First-principles data

| crystal | symmetry | system | theory | remark | volume [Å³ per atom] | experimental value |
|---|---|---|---|---|---|---|
| IrSbSe | P21/c, #14 | - | PBEsol | - | 21 | - |
| Zr2MnIr2CuAl2 | Fmm2, #42 | - | r²SCAN | - | 15 | - |
| VNi | R-3m, #166 | - | MEAM (force field) | - | 13 | - |
| Ba6Mn2N6O | R-3 | - | HSE06 | - | 21 | - |
| LiBi4Nb3O14 | C2/c | - | MACE-MPA-0 (machine-learned potential) | - | 14 | volume 13.56 Å³/atom (293 K, diffraction) |
| HfSn2PtSe8 | P3m1, #156 | - | r2SCAN+rVV10 | - | 25 | - |
| Ca2Nb2O7 | C2/m, #12 | -1% isotropic strain within the (001) plane | PBEsol | - | 16 | unstrained Ca2Nb2O7 (Pna21): volume 12.72 Å³/atom (diffraction) |
| Ti2Ag | I4/mmm, #139 | - | PBEsol | - | 17 | - |
| ZrTiTe4 | P2/m, #10 | +2% uniaxial strain parallel to [001] | r2SCAN+D3(BJ) | - | 29 | - |
| hcp Cu | - | +4.5% isotropic strain within the (0001) plane | LDA | - | 11 | unstrained Cu (Fm-3m): volume 11.81 Å³/atom (diffraction) |
| hcp Al | - | - | LDA | doubtful: the k-mesh, or the interpolation on it, may be too coarse | 16 | Al (Fm-3m): volume 16.60 Å³/atom (diffraction) |
| Sn3STe2 | Cm, #8 | - | r2SCAN+rVV10 | - | 29 | - |